When NaCl-type cadmium selenide is calculated with DFT-r2SCAN (remark: doubtful), the density of electronic states g(E) within roughly 0.2 eV on either side of the Fermi level is 0.063 states/eV per atom.
We ran MACE-MPA-0 (machine-learned potential) on TiMg2SiO6 (R3, #146) (+2% uniaxial strain along [0001]) and found that its strain-induced change in total energy is 2.953 meV atom⁻¹ and its tension-positive uniaxial stress is 4.770 GPa.
We ran SevenNet-l3i5 (machine-learned potential) on AlZr6Sb (C2/m, #12) (remark: without LO-TO splitting) and found that its ω_max(Γ) is 242 cm^-1.
We ran PET-MAD-S 1.6 (machine-learned potential) on ZnBeO2 (P3m1, #156) (+0.75% biaxial strain in the (0001) plane) and found that its strain-induced change in total energy is 0.904 meV atom⁻¹ and its ⟨σ_∥⟩ (tension positive) is 2.047 GPa.
When ordered Mg0.5Zn0.5Se (P3m1, #156) (-0.8% biaxial strain in the (0001) plane) is calculated with DFT-PBEsol, the lattice strain perpendicular to the (0001) planes is 0.615 %.
We ran DFT-r2SCAN on AlInSc5N7 (Cm, #8) (-1.6% biaxial strain in the (001) plane) and found that its cell volume per atom is 11.0 Å3/atom.
When Hg2PI (R3m) (+2.4% uniaxial strain along [11-20]) is calculated with r2SCAN+D4 (remark: doubtful: the gap is so narrow that the bands may be crossed or inverted), the calculated E_g^dir is 0.045 eV.
We ran rSCAN on 4H hexagonal silver (started as P63/mmc) (remark: doubtful: it includes the strain energy of another functional's geometry) and found that its E − E_fcc is 3.63 meV atom⁻¹.
We ran PET-MAD-S 1.6 (machine-learned potential) on ordered CoGa0.5Al0.5 (P4/mmm, #123) (remark: without LO-TO splitting) and found that its ω_max(Γ) is 387 cm^-1.
We ran DFT-PBEsol on Ag3Ni (P4/mmm, #123) (-1.5% uniaxial strain along [110], other dimensions held) (remark: without LO-TO splitting) and found that its ω_max(Γ) is 229 cm^-1.
We ran DFT (LDA) on Ru2GdGe2 (I4/mmm, #139) and found that its net magnetic moment μ is 1.41 Bohr magnetons per atom. In experiments on Ru2GdGe2 (I4/mmm), the saturation moment per atom is 1.4 μB (in a saturating field, 2 K, vibrating-sample magnetometry).
We ran PET-MAD-S 1.6 (machine-learned potential) on SnGe2N4 (Imma) (-0.75% biaxial strain in the (001) plane) and found that its strain-induced change in total energy is 1.476 meV atom⁻¹ and its ⟨σ_∥⟩ (tension positive) is -2.869 GPa.
We ran DFT-PBE on PtZnSe2 (P-3m1, #164) and found that its density of electronic states g(E) within roughly 0.4 eV on either side of the Fermi level is 0.532 states/eV per atom.
When ZrHfCN (P-6m2, #187) (-3% biaxial strain in the (0001) plane) is calculated with DFT-PBE, the cell volume per atom is 11.8 Å3/atom.
We ran DFT-PBE on Ag2ClBr (Amm2) (remark: doubtful: it includes the strain energy of another functional's geometry) and found that its E_form is -0.36 eV per atom.
When ordered Sn0.5Si0.5O2 (Pmn2_1, #31) (+1.5% biaxial strain in the (100) plane, other dimensions held) is calculated with DFT-PBEsol, the static k value is 13.7.